Calculated properties

compound, symmetry, system, experimental value, theory, remark, result
tetragonal BaCa2O5Si, "P-42m, No. 111", -, -, r²SCAN, -, highest Γ-point phonon frequency of the simulation cell 921.5 cm^-1
cubic double perovskite MnO6Sr2Te, -, -, -, HSE, not the ground state, highest Γ-point phonon frequency of the simulation cell 773.6 cm^-1; highest spin moment of any atom 4.369 μB
orthorhombic BaGa2SSeTe2, "Ama2, No. 40", -, -, r²SCAN, -, highest Γ-point phonon frequency of the simulation cell 338.1 cm^-1; enthalpy of mixing ΔH_mix from the Cccm end members BaGa2Se2Te2 and BaGa2S2Te2 0.923 meV atom⁻¹
tetragonal rubidium niobate, "P4mm, No. 99", -, -, MACE-MPA-0 (machine-learned potential), -, highest Γ-point phonon frequency of the simulation cell 817.2 cm^-1
orthorhombic Cd3Te4Zn, "Pmm2, No. 25", -, -, HSE, -, highest Γ-point phonon frequency of the simulation cell 168.9 cm^-1
monoclinic AsGe3P3Sb2Zn3, "Cm, No. 8", -, -, r²SCAN, -, highest Γ-point phonon frequency of the simulation cell 370.2 cm^-1; enthalpy of mixing ΔH_mix from the R3m end members ZnGePAs and ZnGePSb 0.128 meV atom⁻¹
triclinic ClIK, "P1, No. 1", -, -, r²SCAN, -, highest Γ-point phonon frequency of the simulation cell 278.6 cm^-1; enthalpy of mixing ΔH_mix from the C2/m end members KCl2 and KI2 -25.43 meV atom⁻¹
orthorhombic Ca4MgS2Te3, "Imm2, No. 44", -, -, SevenNet-l3i5+D3(BJ) (machine-learned potential), -, highest Γ-point phonon frequency of the simulation cell 274.8 cm^-1
monoclinic K2NaSc3Se6, "Cm, No. 8", -, -, r²SCAN, -, highest Γ-point phonon frequency of the simulation cell 287.5 cm^-1; enthalpy of mixing ΔH_mix from the R3m end members KScSe2 and NaScSe2 10.98 meV atom⁻¹
triclinic TaZr4, "P-1, No. 2", -, -, EAM (force field), -, highest Γ-point phonon frequency of the simulation cell 206.4 cm^-1
orthorhombic CsH2P, "Amm2, No. 38", -, -, r²SCAN, -, highest Γ-point phonon frequency of the simulation cell 2318 cm^-1
triclinic In2STe, "P1, No. 1", -, -, HSE06+D3(BJ), -, highest Γ-point phonon frequency of the simulation cell 271.8 cm^-1
BaCuSn3, I4mm, -, -, r²SCAN, -, highest Γ-point phonon frequency of the simulation cell 165.4 cm^-1
orthorhombic NiPtTaZn, "F222, No. 22", -, -, SevenNet-l3i5 (machine-learned potential), doubtful: it relaxed to a cell whose proportions differ from the given one's by over 8%, highest Γ-point phonon frequency of the simulation cell 213.5 cm^-1
Cs5AuSOSe, P4mm, -, -, GGA-PBEsol, -, highest Γ-point phonon frequency of the simulation cell 564.0 cm^-1
monoclinic FTeY, "C2/m, No. 12", -, -, PET-MAD-S 1.6 (machine-learned potential), -, highest Γ-point phonon frequency of the simulation cell 418.1 cm^-1
orthorhombic ClSeY, "Pmmn, No. 59", -, -, MACE-MPA-0+D3(BJ) (machine-learned potential), -, highest Γ-point phonon frequency of the simulation cell 257.0 cm^-1
monoclinic SSeSn2, "C2/m, No. 12", -, -, r²SCAN, "doubtful: the cells may differ in a second way, such as a distortion that only some of them made, so their differences needn't come from the stated change", highest Γ-point phonon frequency of the simulation cell 191.8 cm^-1
orthorhombic KNa2S2SbSe2, "Fmm2, No. 42", -, -, r2SCAN+D3(BJ)-ATM, -, highest Γ-point phonon frequency of the simulation cell 382.9 cm^-1
Ir2SOCl2, Pm, -, -, vdW-DF-C09, -, highest Γ-point phonon frequency of the simulation cell 540.5 cm^-1
InGaB3As5, Cm, -, -, GGA-PBEsol, -, highest Γ-point phonon frequency of the simulation cell 602.5 cm^-1; enthalpy of mixing ΔH_mix from the Imm2 end members InGa4As5 and InB4As5 61.41 meV atom⁻¹
monoclinic Ca2O3Ta, "C2/m, No. 12", -, -, r²SCAN, -, highest Γ-point phonon frequency of the simulation cell 521.8 cm^-1
tetragonal MnNaSb, "P4/nmm, No. 129", "-1.5% uniaxial strain along [100], other dimensions held", "unstrained MnNaSb (P4/nmm): ordered moment 4.08 μB (for Mn, at 24 K, by neutron diffraction)", r²SCAN, -, "highest Γ-point phonon frequency of the simulation cell 211.1 cm^-1; highest spin moment of any atom 4.381 μB; E_strain 1.250 meV atom⁻¹; σ (uniaxial, tension positive) -1.004 GPa"
AlGa3N4, Pm-3m, -, -, GGA-PBEsol, -, highest Γ-point phonon frequency of the simulation cell 603.0 cm^-1; enthalpy of mixing ΔH_mix from the Fm-3m end members AlN and GaN 25.22 meV atom⁻¹
Si2SnGe, Cc, -, -, r²SCAN, -, highest Γ-point phonon frequency of the simulation cell 483.1 cm^-1; enthalpy of mixing ΔH_mix from the C2/c end members SiGe and SiSn 9.310 meV atom⁻¹
monoclinic AgMnO2, "P2/c, No. 13", on the lattice of NaMnO2, -, GGA-PBEsol, -, highest Γ-point phonon frequency of the simulation cell 616.4 cm^-1; highest spin moment of any atom 3.098 μB
A15 AlMo3, -, -, -, GGA-PBEsol, -, highest Γ-point phonon frequency of the simulation cell 354.7 cm^-1; Poisson's ratio (Voigt–Reuss–Hill average) 0.269; longitudinal wave velocity of the polycrystalline aggregate 6.866 km s⁻¹; transverse sound velocity vt of the polycrystalline aggregate 3.858 km s⁻¹; Debye temperature (elastic) 520.0 K
orthorhombic AgAuLaSi2, "F222, No. 22", -, -, PET-OMat-S (machine-learned potential), -, highest Γ-point phonon frequency of the simulation cell 407.1 cm^-1; enthalpy of mixing ΔH_mix from the I4/mmm end members LaAg2Si2 and LaAu2Si2 -12.39 meV atom⁻¹
tetragonal CsMnNaTe2, "I-4m2, No. 119", -, -, r²SCAN, -, highest Γ-point phonon frequency of the simulation cell 239.5 cm^-1; highest spin moment of any atom 4.653 μB
zinc-blende BeSe, F-43m, -, -, GGA-PBEsol, -, highest Γ-point phonon frequency of the simulation cell 611.0 cm^-1
triclinic As2Ba3N8O6P4, "P-1, No. 2", -, -, HSE, -, highest Γ-point phonon frequency of the simulation cell 1208 cm^-1; enthalpy of mixing ΔH_mix from the P-3 end members Ba3P6N8O6 and Ba3As6N8O6 -1.920 meV atom⁻¹
hexagonal strontium zirconate, "P6_3/mmc, No. 194", -, -, HSE, -, highest Γ-point phonon frequency of the simulation cell 887.6 cm^-1